When Hf4CN3 in No. 12 is calculated with CHGNet 0.3.0 (machine-learned potential), the atomic volume is 11.9 Å³ per atom.

We ran DFT (LDA) on the magnesium cobalt nickel carbide Mg2Co3Ni3C2 in No. 115 (-1.5% biaxial strain in the (001) plane) and found that its atomic volume is 10.0 Å³ per atom.

We ran DFT (PBEsol) on the hafnium zirconium niobium oxide HfZrNb2O8 in No. 25 (+0.5% biaxial strain in the (001) plane) and found that its atomic volume is 10.7 Å³ per atom.

When the tantalum niobium antimonide TaNbSb2 in No. 44 is calculated with DFT (PBEsol), the atomic volume is 20.6 Å³ per atom.

When the gallium aluminum phosphide GaAlP2 in No. 156 is calculated with PW91, the atomic volume is 21.2 Å³ per atom.

We ran TPSS on cubic perovskite NaGeI3 and found that its atomic volume is 39.9 Å³ per atom.

When GeBiGaTe4 in No. 160 is calculated with rev-vdW-DF2, the atomic volume is 29.6 Å³ per atom.

We ran DFT (PBEsol) on CsRbSnI6 in I-4m2 and found that its atomic volume is 42.3 Å³ per atom.

We ran PBEsol+SOC on body-centered cubic wolfram and found that its atomic volume is 15.7 Å³ per atom. When it is measured, the volume is 15.85 Å³/atom (298 K, diffraction).

When lanthanum scandium oxide in No. 156 is calculated with revPBE, the atomic volume is 14.6 Å³ per atom. As measured, LaScO3 (Pnma) has a volume of 13.31 Å³/atom (diffraction).

When CaCNP in No. 160 is calculated with DFT (PBEsol), the atomic volume is 19.3 Å³ per atom.

We ran DFT (r2SCAN) on Al2PAs in No. 8 and found that its atomic volume is 21.6 Å³ per atom.

We ran PET-OMat-S (machine-learned potential) on the lanthanum ruthenium aluminum oxide La3RuAl2O9 in No. 123 and found that its atomic volume is 11.6 Å³ per atom.

We ran PET-OMAD-S (machine-learned potential) on the tin silicide SnSi3 in No. 156 and found that its atomic volume is 23.2 Å³ per atom.

When Zr4SiC in No. 74 is calculated with DFT (PBEsol), the atomic volume is 19.5 Å³ per atom.

We ran MACE-MPA-0 (machine-learned potential) on the strontium hafnium titanium oxide Sr2HfTiO6 in No. 225 (+1.6% biaxial strain in the (111) plane) and found that its atomic volume is 13.5 Å³ per atom.

When In4ClBr3 in No. 65 is calculated with PET-MAD-S 1.6 (machine-learned potential), the atomic volume is 30.5 Å³ per atom.

We ran SevenNet-l3i5 (machine-learned potential) on tin(IV) nitride in No. 159 (-2.4% uniaxial strain along [1-100]) and found that its atomic volume is 17.4 Å³ per atom.

When WZ aluminium arsenide is calculated with PBE+D3(BJ), the atomic volume is 22.8 Å³ per atom. Measurements on AlAs (F-43m) find a volume of 22.67 Å³/atom (diffraction).

When the Ag-Al compound AgAl in No. 166 (-3% uniaxial strain along [1-100]) is calculated with DFT (PBEsol), the atomic volume is 16.1 Å³ per atom.

We ran DFT (r2SCAN) on LaLuAl2O6 in R32 (+1.2% biaxial strain in the (0001) plane) and found that its atomic volume is 10.6 Å³ per atom.

We ran PET-OMAD-S (machine-learned potential) on Y2Al2GeSi in No. 38 and found that its atomic volume is 19.5 Å³ per atom.

We ran DFT (PBEsol) on cubic spinel germanium(IV) nitride and found that its atomic volume is 10.0 Å³ per atom.

We ran DFT (PBE) on the barium calcium selenide BaCaSe2 in No. 166 (at 6 GPa) and found that its atomic volume is 28.2 Å³ per atom.